formula & symmetry & case & functional & IP [eV] & experiment \\
\hline
zinc-blende BP & F-43m & (110) surface, 11.3 Å film & PBEsol & 5.56 & - \\
C & - & substitutional phosphorus (P$_\text{C}$) in a sheet, 1 in 32 & PBEsol & 4.42 & - \\
2H-CuScO2 & P63/mmc & (11-20) surface, 4.8 Å film & PBEsol & 4.18 & - \\
wurtzite Si$_{0.5}$Ge$_{0.5}$ (11$\bar{2}$0) surface & - & 3.9 Å film, hydrogen-capped & HSE06@PBE & 5.95 & - \\
rhombohedral LiBiO$_{3}$ (11$\bar{2}$0) surface & R$\bar{3}$c, rhombohedral & 8.2 Å film & PBEsol & 7.40 & - \\
vacancy-ordered double perovskite Rb$_{2}$SnBr$_{6}$ (111) surface & Fm$\bar{3}$m, cubic & 19.1 Å film & HSE06 & 7.25 & - \\
rhombohedral ordered AgTa$_{0.5}$Nb$_{0.5}$O$_{3}$ (11$\bar{2}$0) surface & R$\bar{3}$, rhombohedral & 10.9 Å film & PBEsol & 5.66 & - \\
γ-LiAlO$_{2}$ (001) surface & - & 9.4 Å film & LAK & 6.67 & - \\
trigonal Sc$_{3}$C$_{2}$F (11$\bar{2}$0) surface & P$\bar{3}$m1, trigonal & 9.9 Å film & vdW-DF2 & 3.04 & - \\
Hf$_{3}$S$_{5}$Se & - & atomically thin sheet & PBEsol & 6.28 & - \\
trigonal CdHgZnSe$_{3}$ (11$\bar{2}$0) surface & P3m1, trigonal & 4.2 Å film & PW91 & 5.66 & - \\
monoclinic BiSb$_{3}$Se$_{6}$ & Cm, monoclinic & atomically thin sheet, 1 layer & rev-vdW-DF2 & 5.74 & - \\
trigonal ordered Cd$_{0.5}$Zn$_{0.5}$Se (11$\bar{2}$0) surface & P3m1, trigonal & 8.1 Å film & LDA & 5.98 & - \\
AgNO2 & Imm2 & sheet, 3 layers & rev-vdW-DF2 & 6.67 & - \\
SrTe & - & (001) film, about 13 Å thick, with Ba for the outermost Sr & PBE & 4.07 & - \\
double perovskite Ba$_{2}$YTaO$_{6}$ (110) surface & Fm$\bar{3}$m, cubic & 12.0 Å film & r²SCAN & 5.42 & - \\
β-Ge$_{3}$N$_{4}$ (0001) surface & P6$_{3}$/m, hexagonal & 7.7 Å film & PBE+D3(BJ) & 5.88 & - \\
epsilon-GaSe & - & atomically thin sheet, 4 layers & PBE+D3 & 5.22 & GaSe (P-6m2): ionisation energy 5.4 eV (ultraviolet photoemission in ultrahigh vacuum) \\
orthorhombic Si$_{2}$CN$_{4}$ (100) surface & Aea2, orthorhombic & 13.8 Å film & PBEsol & 6.62 & - \\
monoclinic KHS (010) surface & P2$_{1}$/m, monoclinic & 9.7 Å film & PBEsol & 4.94 & - \\
MoO$_{3}$-II & - & atomically thin sheet, 2 layers & HSEsol & 9.62 & MoO3 (Pnma): ionisation energy 9.5 eV \\
rhombohedral ordered Mg$_{0.2}$Zn$_{0.8}$S (11$\bar{2}$0) surface & R3m, rhombohedral & 3.9 Å film & PBE & 6.32 & - \\
cubic ZrPtGe (110) surface & F$\bar{4}$3m, cubic & 8.7 Å film & PBE & 3.89 & - \\
monoclinic BiSbTe$_{3}$ & C2/m, monoclinic & atomically thin sheet, 1 layer & HSE06@PBE & 5.29 & - \\